At the DFT-PBE level, RuCoSi2 (space group P4/mmm) shows a lowest zone-center optical phonon frequency (negative if imaginary) of 122.7 cm⁻¹.
According to PET-OMat-S (machine-learned potential), Ba2SrCaTi4O12 (space group I4/mmm) (-1% biaxial strain in the (110) plane) has an atomic volume of 12.4 Å3/atom.
According to rev-vdW-DF2, ScGe2SbTe5 (space group P3m1) (+3% isotropic strain within the (0001) plane) has a lattice parameter along the a axis of 4.341 Å, a lattice parameter c of 16.64 Å, a theoretical density of 5.809 g/cm3, a mean NN distance of 2.963 Å, a min. Sc–1NN distance of 2.914 Å and a largest Sc–ligand distance in the first coordination shell of 3.047 Å.
At the DFT-PBE level, tin dioxide (space group P42/nmc) shows an atomic volume of 11.9 Å3/atom. In the lab, SnO2 (P42/mnm) shows a volume of 11.92 Å³/atom (diffraction).
According to GW (G0W0@PBE), PTO (space group P4mm) (+1.2% isotropic strain within the (001) plane) has a theoretical direct band gap of 3.207 eV.
At the DFT (LDA) level, a nanosheet of MoSTe shows a theoretical direct band gap of 1.546 eV.
At the DFT-PBE level, TaW2 (space group Fmmm) (+1.5% biaxial strain in the (001) plane, other dimensions held) shows a lowest zone-center optical phonon frequency (negative if imaginary) of 114.7 cm⁻¹.
According to EAM (force field), CoPd3 (space group P4/mmm) has an atomic volume of 14.2 Å3/atom.
According to PET-OMat-S (machine-learned potential), Pt2NCl (space group P-4m2) (-1.6% biaxial strain in the (001) plane) has a strain energy Es of 3.439 meV per atom and an average in-plane stress (tensile positive) of -2.259 GPa.
At the SevenNet-l3i5 (machine-learned potential) level, CoCdSi2As2 (space group R3m) shows an elastic constant C11 of 136.5 GPa, an elastic constant C12 of 102.8 GPa, an elastic constant C13 of 58.42 GPa, an elastic constant C33 of 85.47 GPa and an elastic constant C44 of -1.00 GPa.
At the DFT-r2SCAN level, YScInN3 (space group P3m1) (remark: doubtful) shows a hole conductivity effective mass (directional harmonic mean) of 0.434 mₑ.
At the PET-OMat-S (machine-learned potential) level, SrFePt (space group Imma) (+1.2% uniaxial strain along [100]) shows an atomic volume of 19.6 Å3/atom.
At the rSCAN level, SnSiC2 (space group P-4m2) shows a lowest zone-center optical phonon frequency (negative if imaginary) of 241.3 cm⁻¹.
According to PET-OMAD-S (machine-learned potential), Ga4Te2SeS (space group Cm) (remark: without LO-TO splitting) has an ω_max(Γ) of 322 cm⁻¹.
According to DFT-PBEsol, CoPd3Ni2 (space group Amm2) has a magnetic moment of 0.74 μB per atom.
According to DFT-PBEsol, SnSiGe2 (space group P3m1) (P3m1 site ordering, fraction of unlike pairs = 100%) has a near-Fermi-level density of states (DOS, window half-width ≈ 0.4 eV) of 0.118 states/eV per atom and a total-energy difference E − E(ordered P31m) of 1.696 meV per atom.
According to DFT-r2SCAN, GaAl2P2As (space group Imm2) has an atomic volume of 21.3 Å3/atom.
According to DFT-PBEsol, tetragonal perovskite strontium stannate (+3% isotropic strain within the (100) plane) (remark: doubtful: two programs disagree under PBEsol) has a strain energy Es of 19.17 meV per atom.
According to DFT-PBEsol, BaPbIrO4 (space group I4mm) has a near-Fermi-level density of states (DOS, window half-width ≈ 0.2 eV) of 0.464 states/eV per atom.
At the CHGNet 0.3.0 (machine-learned potential) level, barium manganese arsenide (space group I4/mmm) (-0.5% isotropic strain within the (001) plane) shows a strain energy Es of 0.134 meV per atom and an average in-plane stress (tensile positive) of -0.187 GPa.
According to GW (G0W0@LDA), Na2LiClBr2 (space group P3m1) (-2% isotropic strain within the (0001) plane) has a theoretical bandgap energy of 6.56 eV.
At the vdW-DF-C09 level, Sr2TiSnO6 (space group P4/mmm) (8 GPa) shows an atomic volume of 12.3 Å3/atom.
According to DFT-r2SCAN, Cs2ScTa2O8 (space group P4/mmm) (in the unit cell of Cs2LaTa2O8) (remark: doubtful) has a near-Fermi-level density of states (DOS, window half-width ≈ 0.4 eV) of 0.381 states/eV per atom.
At the PET-OMat-S (machine-learned potential) level, rhombohedral antimony (space group R-3m) (3 GPa) shows an atomic volume of 29.9 Å3/atom. As measured, Sb (R-3m) at ambient pressure has a volume of 30.21 Å³/atom (299 K, diffraction).
At the DFT-PBEsol level, Ba2ZrPbO6 (space group Amm2) (on the lattice of Ba2ZrTiO6) shows a theoretical direct band gap of 1.740 eV.
At the MACE-MPA-0 (machine-learned potential) level, WIr3O8 (space group Cmmm) shows a lowest zone-center optical phonon frequency (negative if imaginary) of 112.4 cm⁻¹.
At the DFT-PBEsol level, ThCr2Si2-type BaZn2P2 (remark: doubtful) shows a near-Fermi-level density of states (DOS, window half-width ≈ 0.2 eV) of 0.047 states/eV per atom.
At the DFT-PBE level, TaW (space group I41/amd) shows a near-Fermi-level density of states (DOS, window half-width ≈ 0.4 eV) of 0.743 states/eV per atom and a total-energy difference E − E(ordered Cmmm) of 1.820 meV per atom.
According to DFT-PBEsol, Ru2P3 (space group P63/mmc) has a near-Fermi-level density of states (DOS, window half-width ≈ 0.2 eV) of 0.624 states/eV per atom.
At the PET-MAD-S 1.6 (machine-learned potential) level, HfTa2 (space group Fd-3m) (remark: without LO-TO splitting) shows an ω_max(Γ) of 207 cm⁻¹.
At the DFT-PBE level, Ga4AlN5 (space group I-4m2) (biaxially strained by +1.5% in the (100) plane, cell otherwise fixed) shows a me* of 0.16 mₑ.
At the SCAN level, K4PtPdF12 (space group R-3m) shows a me* of 4.06 mₑ.